crystal  symmetry  system  functional  result  observed
Mg6Au  Cmcm  (101) surface  r2SCAN meta-GGA  surface energy 0.87 J/m²  -
Al1 O6 Y3  Cmc2<sub>1</sub>  wavelength: 589  HSE06 with independent particles, at long wavelengths  long-wave refractive index by independent particles on HSE06's bands 1.837; long-wave birefringence by independent particles on HSE06's bands 0.016  -
monoclinic LaTaO4  P21/c  -  r2SCAN meta-GGA  volume 13.7 Å³ per atom  volume = 13.59 Å³/atom (diffraction)
Br6 Cd1 Sr2  P2<sub>1</sub>/c  -  r2SCAN+rVV10  formation energy -1.96 eV per atom  -
Cd1 In1 P1 Se1  R3m  -  r2SCAN+rVV10  formation energy -0.52 eV per atom  -
Cd1 Se1 Te1 Zn1  R3m  -  HSE06 with spin-orbit coupling  computed band gap 1.38 eV  -
Cu2ZrSe2S  C2/m  -  an optimally tuned hybrid (PBE-based, with a spin-orbit correction)  computed excess of the least direct gap over the band gap, by the optimally tuned hybrid 0.28 eV  -
Ag2HgGeO4  Fmm2  -  r2SCAN meta-GGA  density 7.55 g/cm³; energy above competing phases 72 meV/atom; cohesive energy 3.46 eV/atom; states at Fermi level 0.04 per eV per atom  -
MgGa2SnN4  Pmn21  -  r2SCAN+rVV10  formation energy -0.62 eV per atom  -
Sn2 Ti1  Fddd  -  linear response in PBEsol  electron-phonon coupling λ 0.55  -
Cu1 Ni3 O6  Cmmm  -  r2SCAN meta-GGA  formation energy -0.94 eV per atom  -
La2 O5 Sn1(2 0 -1) surface  C2/c  -  r2SCAN+rVV10  ionization potential 5.92 eV  -